Simulation summary

dhcp copper, (0001)-oriented surface, 18.7 Å thick layer; PBEsol+D3(BJ) (remark: doubtful: the k-mesh, or the interpolation on it, may be too coarse); E_vac − EF 4.98 eV; vs measured: Cu (Fm-3m): work function 4.5 eV (approximate)
zirconium dioxide, (100)-cut slab, around 7 angstroms thick, outermost oxygen swapped out for sulfur; GGA-PBEsol; E_vac − EF 4.39 eV
Si2CO2, point defect Ga(Si) in a sheet, substituted fraction x = 1/8; HSE06 hybrid DFT (remark: doubtful: the k-mesh, or the interpolation on it, may be too coarse); E_vac − EF 7.06 eV
TiCuAl2 (Pmn21), (100) surface, 8.2 Å film; GGA-PBEsol; E_vac − EF 4.38 eV
NbSeTe (P63mc), sheet, 4 layers; DFT-LDA (remark: doubtful); E_vac − EF 5.31 eV
intermetallic LiMg2Sn (#8), (010)-oriented surface, 10.0 Å thick layer; GGA-PBEsol; E_vac − EF 2.93 eV
Ag3In (P-3m1), (10-10) surface, 10.4 Å film; DFT-LDA; E_vac − EF 4.38 eV
FeSi-type ruthenium monosilicide (#198), (001)-oriented surface, 7.1 Å thick layer; r2SCAN meta-GGA; E_vac − EF 4.69 eV
tungsten vanadium oxide WVO4 (#65), (100)-oriented surface, 13.2 Å thick layer; r2SCAN meta-GGA (remark: not the ground state); E_vac − EF 4.72 eV
Ta2W2CN3 (#44), (100)-oriented surface, 5.8 Å thick layer; r2SCAN meta-GGA; E_vac − EF 4.60 eV
6R-tantalum(IV) sulfide, nanosheet, 3 monolayers; GGA-PBE; E_vac − EF 5.89 eV; vs measured: TaS2 (P63/mmc): work function 5.6 eV
zirconium ditelluride (#164), nanosheet, 2 monolayers; rSCAN; E_vac − EF 5.04 eV
NbSiAs (#129), (100)-oriented surface, 7.0 Å thick layer; GGA-PBE; E_vac − EF 4.44 eV
barium monosilicide, (100)-cut slab, film thickness ~7 Å; GGA-PBEsol; E_vac − EF 3.09 eV
nickeline (NiAs) (P63/mmc), (11-20) surface, 7.2 Å film; r2SCAN meta-GGA; E_vac − EF 5.07 eV
FeB-type MnB (Pnma), (001) surface, 8.1 Å film; vdW-DF-C09; E_vac − EF 4.81 eV